cubic quadruple perovskite SrMn₇O₁₂, (001) in-plane biaxial strain of -1% | PBEsol (remark: doubtful: two programs disagree under PBEsol) | near-E_F spin polarization: -1.37 %
Zr₂CoAs₂ (P6₃/mmc) | PBEsol (remark: doubtful) | near-E_F spin polarization: -25.91 %
Co₂MnGa (Pm3̄m) | SOGGA | near-E_F spin polarization: 45.94 % | maximum atom-resolved spin moment: 2.892 μ_B; vs measured: Co2MnGa (L21, Fm-3m): ordered moment 3 μB (for Mn)
DyCu₂Sn₂ (I4/mmm) | BEEF-vdW | near-E_F spin polarization: -80.18 % | maximum atom-resolved spin moment: 4.447 μ_B
MnVCl4I2 (C2/m) | r²SCAN+rVV10 | near-E_F spin polarization: 100 % | maximum atom-resolved spin moment: 4.167 μ_B
DyCu3B2 (P6/mmm) | PBEsol | near-E_F spin polarization: -59.78 % | maximum atom-resolved spin moment: 4.796 μ_B
NaCl-type ErP, (110) in-plane biaxial strain of +2.4% | PBEsol (remark: not the ground state) | near-E_F spin polarization: -90.05 % | maximum atom-resolved spin moment: 2.677 μ_B | mean in-plane stress σ_∥ (positive = tensile): 3.254 GPa; vs measured: unstrained ErP (Fm-3m): ordered moment 5.7 μB (for Er, at a low temperature, by neutron diffraction)
Cs₂NaVI₆ (P3̄m1), +3% [11̄00]/[0001] shear strain | LDA | near-E_F spin polarization: 100 % | maximum atom-resolved spin moment: 1.876 μ_B
NbAu₆Ni (P4/mmm) | PBEsol | near-E_F spin polarization: 6.57 %
FeCo₄In₅ (P4/mmm) | r2SCAN (remark: doubtful) | near-E_F spin polarization: -38.70 %
SrCa₂Ni₉ (R3̄m) | r2SCAN | near-E_F spin polarization: -47.51 % | maximum atom-resolved spin moment: 0.428 μ_B
RuCo₄NiPt₂ (R3̄m) | r2SCAN (remark: doubtful) | near-E_F spin polarization: -79.43 %
Ti4Co8Sn3Si (R-3m), on the lattice of Mn4Co8Sn3Si | r2SCAN (remark: doubtful: the average over energy may be far from the value at the Fermi level itself, and can even change the other way) | near-E_F spin polarization: 94.80 %
PrNi₅ (P6/mmm) | MGGAC | near-E_F spin polarization: -42.47 % | maximum atom-resolved spin moment: 1.842 μ_B
VCd₃ (Pm3̄m), -1.5% [110] uniaxial strain | PBEsol (remark: not the ground state) | near-E_F spin polarization: 28.35 %
Mn₂Ni₃ (R3̄m), (101̄0) in-plane biaxial strain of -2.4% | PBEsol | near-E_F spin polarization: -27.82 % | mean in-plane stress σ_∥ (positive = tensile): -12.28 GPa
CoPt₇ (Fm3̄m), (001) in-plane biaxial strain of +1% | HISS | near-E_F spin polarization: -33.16 % | maximum atom-resolved spin moment: 2.558 μ_B
Gd₂Pd₆In (P3̄m1) | r2SCAN | near-E_F spin polarization: 6.61 % | modulus of rigidity (Hill average): 23.86 GPa | VRH Young's modulus: 67.03 GPa | elastic stiffness constant C11: 183.4 GPa | elastic stiffness constant C12: 85.30 GPa | elastic stiffness constant C13: 96.27 GPa
NaRhF6 (R-3) | mBEEF | near-E_F spin polarization: -100 % | maximum atom-resolved spin moment: 1.205 μ_B
Mo₄GaTe₄Se₄ (F4̄3m), (001) in-plane biaxial strain of -1.5% | PBEsol (remark: doubtful: the smearing may have much effect on the result) | near-E_F spin polarization: -4.50 % | maximum atom-resolved spin moment: 0.117 μ_B
CuAgIrBr₆ (R3), (0001) in-plane biaxial strain of -1.2% | optPBE-vdW (remark: doubtful: the smearing may have much effect on the result) | near-E_F spin polarization: -41.06 % | maximum atom-resolved spin moment: 0.310 μ_B
K3NiO2 (P42/mnm), -2% biaxial strain in the (110) plane | PBEsol | near-E_F spin polarization: -98.10 % | maximum atom-resolved spin moment: 0.754 μ_B | E_strained − E_unstrained: 4.225 meV atom⁻¹ | mean in-plane stress σ_∥ (positive = tensile): -1.585 GPa
Hf2TiVO8 (Immm) | PBEsol | near-E_F spin polarization: 94.87 % | maximum atom-resolved spin moment: 0.967 μ_B | energy difference ΔE with respect to the Imm2 ordered configuration: 15.54 meV atom⁻¹
Sc₄ZrFe₅ (P4/mmm), at 6 gigapascals | r2SCAN (remark: doubtful) | near-E_F spin polarization: -48.49 %